Task: estimate the DFT (r2SCAN) result for BaCa<sub>6</sub>O(PO<sub>4</sub>)<sub>4</sub> (R-3m, #166).
Answer: calculated energy band gap 5.00 eV

Task: estimate the DFT (r2SCAN) result for the (001) surface of Hf2ZrN4 (Cmcm) (remark: may be polar).
Answer: E<sub>surf</sub> 1.89 J/m²

Q: What does r2SCAN+rVV10 give for Au<sub>2</sub>SiS<sub>3</sub> (Cmce, #64)?
A: The D<sub>calc</sub> is 5.79 g/cm³, the signed distance to the hull of all other phases (positive above) is 85 meV per atom and the cohesive energy per atom is 3.93 eV per atom.

Q: What does DFT (r2SCAN) give for the (118) surface plane of V<sub>5</sub>B<sub>6</sub> (I4<sub>1</sub>/amd, #141)?
A: The E<sub>surf</sub> is 3.39 J/m².

Q: What does HSE06+D3 give for WMnAg₂O₆ (P3̄1c)?
A: The magnetic moment per atom is 0.00 μB/atom.

Q: What does DFT (r2SCAN) give for Mg<sub>3</sub>ZnS<sub>4</sub> (Pmn2<sub>1</sub>, #31)?
A: The magnetic moment per atom is 0.00 μB/atom.

Q: What does DFT (r2SCAN) give for ScZr3C3O (Amm2)?
A: The formation energy from the elements is -1.54 eV per atom.

Q: What does PET-MAD, on structures that it relaxed and DFT didn't give for the (001) surface of WAl3 (C2/m) (remark: on (001), with the saddle 0.02 eV below the gas)?
A: The energy barrier for dissociating gaseous CO on the surface from a machine learning force field (MLFF), with structures optimised by the same model is 0.00 eV.

Q: What does DFT (r2SCAN) give for Re<sub>2</sub>Si<sub>3</sub> (I4/mmm, #139)?
A: The volume per atom is 12.9 Å3/atom.

Task: estimate the DFT (r2SCAN) result for Ti<sub>2</sub>P<sub>3</sub> (R-3m, #166).
Answer: D<sub>calc</sub> 3.73 g/cm³, signed distance to the hull of all other phases (positive above) 112 meV per atom, cohesive energy per atom 4.85 eV per atom and density of states at the Fermi energy 0.50 per eV per atom

Task: estimate the DFT (r2SCAN) result for CsAg<sub>2</sub>PSe<sub>3</sub>S (Ama2, #40).
Answer: formation energy from the elements -0.48 eV per atom

Task: estimate the hybrid DFT (HSE06) result for Ag<sub>2</sub>HgSiS<sub>4</sub> (I-42m, #121).
Answer: calculated energy band gap 1.53 eV

Q: What does hybrid DFT (HSE06) give for MgPdAl<sub>6</sub>V<sub>8</sub>O<sub>32</sub> (R3, #146)?
A: The bandgap calculated with spin–orbit coupling (SOC) is 3.16 eV.

Task: estimate the r2SCAN+rVV10 result for the (20-1) surface plane of Na<sub>3</sub>SbO (Cm, #8).
Answer: E<sub>surf</sub> 0.36 J/m²

Q: What does the study of adsorption in HSE06 (starting from r2SCAN's structures) give for the (0001) surface plane of Sc<sub>6</sub>Hf<sub>7</sub>Ti<sub>3</sub>AsTe<sub>31</sub> (P3m1, #156)?
A: The ΔE<sub>ads</sub>(COOH) at the HSE06 level is -0.53 eV, the ΔE<sub>ads</sub>(HCOO) at the HSE06 level is -0.37 eV and the HSE06 adsorption energy difference (COOH minus HCOO) is -0.16 eV.

Q: What does DFT (r2SCAN) give for CoPtP (Pnma, #62) (elements: metals)?
A: The lowest formation energy of an A<sub>B</sub> + B<sub>A</sub> antisite defect pair is 0.71 eV.

Q: What does DFT (r2SCAN) give for the (011) surface plane of Cr<sub>2</sub>VMo<sub>2</sub>O<sub>12</sub> (Pbcn, #60)?
A: The WF is 6.88 eV.

Q: What does r2SCAN+rVV10 give for Na3Li(C2O4)2 (P-1)?
A: The D<sub>calc</sub> is 2.43 g/cm³, the signed distance to the hull of all other phases (positive above) is 36 meV per atom and the cohesive energy per atom is 5.35 eV per atom.

Q: What does vdW-DF3-opt2 give for aluminum sulfide (Al<sub>2</sub>S<sub>3</sub>) (P31c, #159)?
A: The magnetic moment per atom is 0.00 μB/atom.

Task: estimate the r2SCAN+rVV10 result for MgAl<sub>2</sub>SnN<sub>4</sub> (Pc, #7).
Answer: volume per atom 11.9 Å3/atom

Q: What does DFT (r2SCAN) give for Be<sub>2</sub>BPN<sub>4</sub> (I-42m, #121)?
A: The formation energy from the elements is -1.14 eV per atom.

Q: What does DFT (r2SCAN) give for the (112) surface plane of LaNiGe<sub>3</sub> (I4mm, #107) (spin-restricted)?
A: The E<sub>surf</sub> is 0.92 J/m².

Task: estimate the DFT (r2SCAN) result for copper(II) sulfide (CuS) (R-3m, #166).
Answer: shear modulus 16 GPa and elastic modulus (E) 42 GPa

Q: What does DFT (r2SCAN) give for the (012) surface plane of PaTaC<sub>2</sub> (Pnma, #62)?
A: The E<sub>surf</sub> is 2.68 J/m².

Q: What does r2SCAN, against HSE06's band edges give for P on S's site in MgCdZn2S4 (P-4m2)?
A: The dopant acceptor level above the VBM is 1.35 eV and the deepest defect transition level, from the nearer of the VBM and CBM is 1.35 eV.

Q: What does DFT (r2SCAN) give for CsTi<sub>3</sub>W<sub>4</sub>Si<sub>14</sub>N<sub>28</sub> (P-6, #174) (remark: the magnetic order is undecided)?
A: The largest atom-resolved magnetic moment is 0.11 μ_B, the μ_0M_s is 0.02 T and the unsigned degree of spin polarisation at E<sub>F</sub> is 70 %.

Task: estimate the r2SCAN+rVV10 result for CsSbN<sub>2</sub> (Pbca, #61).
Answer: K<sub>0</sub> 72 GPa

Task: estimate the LDA against the same mixture result for Sc<sub>6</sub>FePd<sub>2</sub> (P-62m, #189) (compare: mixture).
Answer: energy above the competing phase assemblage in the local-density approximation 43 meV per atom

Q: What does DFT (r2SCAN) give for orthorhombic lanthanum vanadite?
A: The volume per atom is 12.0 Å3/atom.
When it is measured, the volume is 12.08 Å³/atom (diffraction).

Q: What does DFT (r2SCAN) give for the (011) surface plane of W<sub>2</sub>FeB<sub>2</sub> (Immm, #71)?
A: The E<sub>surf</sub> is 3.40 J/m².

Task: estimate the DFT (r2SCAN) result for the (151) surface plane of Sc<sub>5</sub>Ir<sub>4</sub>Ga (Cmmm, #65).
Answer: WF 4.00 eV

Task: estimate the r2SCAN+U result for Ba<sub>2</sub>CaCrO<sub>6</sub> (P2<sub>1</sub>/m, #11).
Answer: K<sub>0</sub> 39 GPa